Crystal	Space group	System	Method	Remark	Result	experimental value
ZnI2O6	P21	+0.75% biaxial strain in the (001) plane	AM05	doubtful: it relaxed to a cell whose proportions differ from the given one's by over 8%	strain energy per atom 0.419 meV atom⁻¹; mean in-plane normal stress in the tension-positive convention 0.507 GPa	-
cubic TiPbO3	Pm-3m	-	PBEsol	-	frequency of the lowest Γ-point optical mode (negative values denote imaginary frequencies) -146.9 cm-1; mean electronic dielectric constant ε∞ 8.634; static refractive index n(0) averaged over directions 2.938; refractive index difference ne − no 0.000	TiPbO3 (P4mm): electronic permittivity 6.25, refractive index 2.668 (ceramic, at 633 nm, 300 K, ellipsometry)
Cd3Pb2S4Se	Imm2	-0.75% biaxial strain in the (001) plane	rev-vdW-DF2	-	directionally averaged hole effective mass (harmonic mean) 0.835 m_e	-
HgTe	P63/mmc	-	PBE+D3	-	volume per atom 28.4 Å³/atom	HgTe (F-43m): volume 33.85 Å³/atom (diffraction)
MnN	Fm-3m	-	PET-OMat-S (machine-learned potential)	-	formation energy per atom -0.28 eV/atom	-
SnCdS2	P4mm	at 1 GPa	rev-vdW-DF2	-	volume per atom 23.4 Å³/atom	-
ordered Sc0.6Ga0.4N	C2/m	on the lattice of Sc3Al2N5	PBE	-	avg. NN distance rNN 2.140 Å; mean Ga-site bond distance (CN = 6) 2.159 Å	-
wurtzite InAs	P63mc	-	GFN1-xTB (tight binding)	-	single-crystal elastic constant C44 11.18 GPa; Poisson's ratio (Voigt–Reuss–Hill average) 0.378; HV (empirical estimate) 2.124 GPa; isotropic aggregate VP 3.580 km/s; vt (polycrystal) 1.585 km/s; elastic-constant Debye temperature TD 175.1 K	InAs (F-43m): Poisson's ratio 0.282 (isotropic average of measured elastic constants), Vickers hardness 350 kgf/mm², or 3.43 GPa (single crystal, 298 K, approximate, weakly orientation dependent), longitudinal speed of sound 4.35 km/s, transverse speed of sound 2.35 km/s; InAs (sphalerite, F-43m): Debye temperature 249 K (0 K)